Crystal, Space group, observed, Method, Formation energy [eV/atom]
LiLa2I3, I4/mmm, -, r²SCAN+rVV10, -1.24
NiZrTe2, P3m1, -, r²SCAN, -0.88
Y5Te4Se4, C2/m, -, r²SCAN+rVV10, -1.78
Ho5Zr3Ir2Al2, F-43m, -, r²SCAN, -0.52
Bi2WO6, C2/m, Bi2WO6 (Pca21): formation enthalpy -1441 kJ/mol (oxide-melt solution calorimetry), r²SCAN+rVV10, -1.88
BSe, R3m, -, vdW-DF-cx, -0.16
GaPHCl, P-3m1, -, r²SCAN+rVV10, -0.60
Sc3HfTaSnB8Sb, P3m1, -, r²SCAN, -0.81
Tl(SO4)F, C2/c, -, r²SCAN+rVV10, -1.42
Hf4PbO2, P63/mmc, -, r²SCAN, -1.44
Sc3Hf4NbN8, P4/mmm, -, LDA, -2.16
WGa2, I4/mmm, -, r²SCAN, 0.28
Ag5AlTe4, P-42m, -, r²SCAN+rVV10, -0.10
CaSnTeSe, P4/mmm, -, r²SCAN+rVV10, -1.22
CaTi8O6, P2/m, -, r²SCAN, -2.32
inverse spinel MgFe2O4, Imma, "MgFe2O4 (magnesioferrite, cubic, Fd-3m): formation enthalpy -1430 kJ/mol (298 K)", r²SCAN, -2.09
La6(NH2)2As5, C2/m, -, rev-vdW-DF2, -1.14
NaBiS2, I41/amd, -, r²SCAN+rVV10, -0.88
Th3Sc3Zr4Pt7Au3Pb7Sn3, P3m1, -, r²SCAN+rVV10, -0.75
Y4C3, I-43d, -, r²SCAN, -0.39
IrSi2, C2/m, -, r²SCAN, -0.55
GaAlO3, R-3, -, r²SCAN, -2.68
YCuMg3S5, Cmcm, -, r²SCAN, -1.61
In2Nb4N3, P-6m2, -, r²SCAN, -0.82